Calculated properties

crystal, symmetry, case, measured, method, remark, result
InAlO3 (indium aluminum oxide), #160, -, -, DFT (PBE), -, frequency of the lowest Γ-point optical mode (negative values denote imaginary frequencies) 176.8 cm⁻¹; ε∞ (isotropic average) 4.030; orientationally averaged refractive index in the long-wavelength limit 2.007; birefringence (ne − no) -0.065
orthorhombic iron selenide, #67, "+1.5% (001) biaxial strain, out-of-plane dimension fixed", -, DFT-LDA, -, density of electronic states g(E) within roughly 0.4 eV on either side of the Fermi level 0.733 states/eV per atom; maximum local spin moment 1.778 Bohr magnetons
Al4P3As, Amm2, -, -, DFT (PBE), -, frequency of the lowest Γ-point optical mode (negative values denote imaginary frequencies) 86.92 cm⁻¹; ε∞ (isotropic average) 8.461; orientationally averaged refractive index in the long-wavelength limit 2.909
"chromium(II,III) fluoride (Cr2F5)", #15, "uniaxial strain ∥ [010]: -2.25%, transverse dimensions constant", -, revPBE, -, calculated bandgap 0.24 eV
TiCr2Ge6 (titanium chromium germanide), #21, -4.5% isotropic strain within the (001) plane, -, r2SCAN meta-GGA, doubtful, density of electronic states g(E) within roughly 0.2 eV on either side of the Fermi level 0.395 states/eV per atom; spin polarization ratio near the Fermi energy 18.03 %; energy difference ΔE with respect to the unstrained lattice 50.41 meV atom⁻¹; ⟨σ∥⟩ (tension positive) -13.58 GPa
InB3N4, #25, -, -, r2SCAN meta-GGA, -, density of electronic states g(E) within roughly 0.2 eV on either side of the Fermi level 0.112 states/eV per atom
HfSi2N4, #160, fixed GeSi2N4 cell, -, GFN1-xTB (tight binding), -, electron band mass 2.46 m0
Sc3In2N5, I4/mmm, -2% biaxial strain in the (001) plane, -, DFT (PBEsol), -, energy difference ΔE with respect to the unstrained lattice 12.42 meV atom⁻¹; ⟨σ∥⟩ (tension positive) -8.684 GPa
AgAlO2, P63/mmc, -, -, DFT (PBE), doubtful, mh* (harmonic average over directions) 2.340 m0
tungsten disulfide (WS2), #194, +4.5% isotropic strain within the (0001) plane, -, PBE+D3(BJ), -, out-of-plane strain normal to (0001) -1.372 %
Lu2InGaO6, P-6m2, -, -, DFT (PBEsol), -, calculated bandgap 1.81 eV
hcp cobalt, #194, uniaxially strained by +1% along [0001], "unstrained Co (P63/mmc): ordered moment = 1.72 μB (for Co, 0 K, neutron diffraction)", DFT-LDA, -, density of electronic states g(E) within roughly 0.2 eV on either side of the Fermi level 0.917 states/eV per atom; avg. Fermi velocity vF 3.551 10⁵ m/s; spin polarization ratio near the Fermi energy -50.65 %; maximum local spin moment 1.530 Bohr magnetons
SnSi11 (tin silicide), #156, -, -, r2SCAN+SOC, -, calculated bandgap 0.00 eV
Zr2GeSiO8, I-4, -3% uniaxial strain along [100], -, DFT-LDA, doubtful, electron band mass 1.57 m0
ordered Mg0.5Zn0.25Cd0.25O, #115, uniaxially strained by +2% along [110], -, PBE+D3, -, calculated min. direct gap 1.436 eV
Hf2SSe3, -, "sheet, +6% biaxial strain in its plane", -, DFT (PBE), -, frequency of the lowest Γ-point optical mode (negative values denote imaginary frequencies) 31.84 cm⁻¹
SnPbSeTe, #11, +2.4% isotropic strain within the (100) plane, -, DFT (PBEsol), doubtful, energy difference ΔE with respect to the unstrained lattice 8.777 meV atom⁻¹
Cd2ZnTe3 (cadmium zinc telluride), #8, -, -, DFT (PBE), -, S-wave velocity of the polycrystalline material 1.681 km/s; θD^el 173.0 K
ScZnInO4, R3m, -, -, DFT-LDA, -, mh* (harmonic average over directions) 1.935 m0
Nd2O3, P-3m1, -, Nd2O3 (P321): volume = 15.35 Å³/atom (diffraction), rigid-ion Morse (force field), -, volume 15.7 Å³ per atom
HfZrSnO6 (hafnium zirconium tin oxide), #156, -, -, MACE-MPA-0 (machine-learned potential), -, frequency of the lowest Γ-point optical mode (negative values denote imaginary frequencies) 96.10 cm⁻¹
Sb2Se2Te, #166, -, -, HSE06@PBE, -, calculated bandgap 0.51 eV
alpha-PbO2-type GeO2, Pbcn, -, "GeO2 (P42/mnm): electronic permittivity = 4.4 (along c); GeO2 (quartz, P3121): refractive index = 1.735", DFT (PBEsol), -, frequency of the lowest Γ-point optical mode (negative values denote imaginary frequencies) 188.3 cm⁻¹; ε∞ (isotropic average) 4.527; orientationally averaged refractive index in the long-wavelength limit 2.128
potassium chloride (KCl), #216, -, "KCl (NaCl type, Fm-3m): band gap = 8.5 eV", GW (G₀W₀@PBE), -, calculated bandgap 8.01 eV
cobalt(II) fluoride (CoF2), #136, -, -, r2SCAN meta-GGA, -, magnetization M 0.00 μB/atom
Li9Ge4 (lithium germanide), #194, -, -, DFT (PBE), -, heat of formation -0.35 eV per atom
ordered Ga0.5Al0.5Sb, #8, +2.4% isotropic strain within the (001) plane, -, DFT-LDA, doubtful, energy difference ΔE with respect to the unstrained lattice 9.620 meV atom⁻¹
intermetallic CoPt2Ni, #47, "+3% (100) biaxial strain, out-of-plane dimension fixed", -, DFT (PBEsol), -, density of electronic states g(E) within roughly 0.2 eV on either side of the Fermi level 1.212 states/eV per atom; avg. Fermi velocity vF 3.043 10⁵ m/s; spin polarization ratio near the Fermi energy -56.82 %; maximum local spin moment 1.968 Bohr magnetons; energy difference ΔE with respect to the unstrained lattice 38.44 meV atom⁻¹; ⟨σ∥⟩ (tension positive) 14.83 GPa
Sc3InN4, Cmmm, +2.4% biaxial strain in the (001) plane, -, PET-OMat-S (machine-learned potential), -, volume 12.3 Å³ per atom
ordered Ge0.3Si0.7, #160, at 3 GPa, -, Tersoff (force field), -, volume 20.1 Å³ per atom
GeSb2S2Te2, #160, -, -, r2SCAN meta-GGA, -, calculated min. direct gap 0.815 eV
Ba2CuTeO6, I4/mmm, -, -, DFT (PBEsol), doubtful, c-axis length 8.320 Å